We ran LDA+U on rhombohedral InFeB2O6 (R-3) (magnetic moments in a 120° spiral) and found that its theoretical energy band gap is 1.9 eV.

We ran r2SCAN+rVV10 on triclinic C8H12S4 (P-1) (at p = 1.5 GPa) and found that its theoretical energy band gap is 1.6 eV.

When orthorhombic Ag3SH2 (Immm) is calculated with MGGAC, the theoretical energy band gap is 0.0 eV.

We ran DFT (r2SCAN) on orthorhombic GaAlBi2 (Pmm2) (biaxially strained by +3% in the (001) plane) and found that its theoretical energy band gap is 0.0 eV.

We ran B3LYP on monoclinic Sc2Sn2O7 (C2/m) and found that its theoretical energy band gap is 4.9 eV.

We ran hybrid DFT (HSE06) on trigonal CaRhO6Br (P312) (using the SrRhO6Br cell parameters) and found that its theoretical energy band gap is 2.4 eV.

We ran DFT (r2SCAN) on rhombohedral Ta2In2C (R-3m) (using the Zr2In2C cell parameters) and found that its theoretical energy band gap is 0.0 eV.

When triclinic C22H25Br2NO2S2Si (P-1) is calculated with RS-DDH, the theoretical energy band gap is 3.4 eV.

When Si3CS8 (C2) is calculated with hybrid DFT (HSE06), the theoretical energy band gap is 3.4 eV.

When orthorhombic Mo2VReTe8 (Imm2) (biaxially strained by +2% in the (010) plane) is calculated with rev-vdW-DF2 (remark: doubtful: two programs disagree under rev-vdW-DF2), the theoretical energy band gap is 0.2 eV.

We ran GW (G₀W₀@r2SCAN) on monoclinic CdHg3Mg4S2Se6 (Cm) (uniaxial strain ∥ [010]: +1%) and found that its theoretical energy band gap is 1.1 eV.

When MgCu2SiSe4 (Pmn21) is calculated with DD-r2SCANH, the theoretical energy band gap is 2.2 eV.

We ran DFT-LDA on cubic HfAu4Zn (F-43m) (using the HfCu4Zn cell parameters) and found that its theoretical energy band gap is 0.0 eV.

We ran hybrid DFT (HSE06) on monoclinic Li2HgSnS2Te2 (C2) (applied [010]–[001] shear of +3.6%) and found that its theoretical energy band gap is 1.9 eV.

When AlB2-type plutonium diboride (+3% [0001] uniaxial strain, lateral dimensions fixed) is calculated with hybrid DFT (HSE06) (remark: not the ground state), the theoretical energy band gap is 0.0 eV.

When Sr2SiCN4 (C2/m) (-1.6% biaxial strain in the (001) plane) is calculated with DFT (r2SCAN), the theoretical energy band gap is 1.6 eV.

We ran HSEsol on monoclinic Hf2Te (C2/m) (biaxially strained by +3% in the (001) plane) and found that its theoretical energy band gap is 0.0 eV.

When Sn3S (Pmm2) (+3% biaxial strain in the (001) plane) is calculated with hybrid DFT (HSE06), the theoretical energy band gap is 0.0 eV.

When Co3P (I-4) is calculated with DFT (PBEsol), the theoretical energy band gap is 0.0 eV.

We ran HSE03+SOC on Zr4Ta2SiC4 (C2/m) (at 8 GPa) and found that its theoretical energy band gap is 0.0 eV.

When monoclinic CaMg5ZnCu (C2/c) is calculated with HSE12s, the theoretical energy band gap is 0.0 eV.

We ran hybrid DFT (HSE06) on keatite (silicon(IV) oxide) (uniaxial strain ∥ [001]: +0.75%) and found that its theoretical energy band gap is 7.5 eV. Experiment gives unstrained SiO2 (P3221) an optical gap of 9.65 eV (low-loss EELS onset).

We ran hybrid DFT (HSE06) on monoclinic PdS2O5 (C2/c) (biaxially strained by +2.4% in the (010) plane) and found that its theoretical energy band gap is 2.5 eV.

We ran HSE06@PBE on a sheet of Sb4SSeTe4 (-2% uniaxial strain along a shortest lattice vector) and found that its theoretical energy band gap is 1.2 eV.

When rhombohedral Li3AuCl4 (R3m) is calculated with hybrid DFT (HSE06), the theoretical energy band gap is 3.0 eV.

When tetragonal HfZrTi2Pd4Cu4In4 (I-42m) is calculated with DFT (r2SCAN), the theoretical energy band gap is 0.0 eV.

We ran MS-PBEl on monoclinic HfCrNb2C4 (C2/m) (magnetic moments reversed on every other (110) plane) and found that its theoretical energy band gap is 0.0 eV.

When rhombohedral SrCa2Pt9 (R-3m) is calculated with DFT (r2SCAN), the theoretical energy band gap is 0.0 eV.

When cubic PtNiAl2 (Fm-3m) is calculated with hybrid DFT (HSE06), the theoretical energy band gap is 0.0 eV.

We ran PBE0 on tetragonal Cu2CdSiSe4 (I-42m) (using the Cu2CdGeSe4 cell parameters) and found that its theoretical energy band gap is 2.1 eV.

We ran DFT (PBEsol) on orthorhombic Cu4Ge2Se3S3 (Pmm2) (Pmm2-ordered, unlike-pair fraction 56%) and found that its theoretical energy band gap is 0.0 eV.

When cubic antiperovskite Ba3SnO ((001) plane strained biaxially by +3%, remaining dimensions unchanged) is calculated with DFT (r2SCAN), the theoretical energy band gap is 0.0 eV.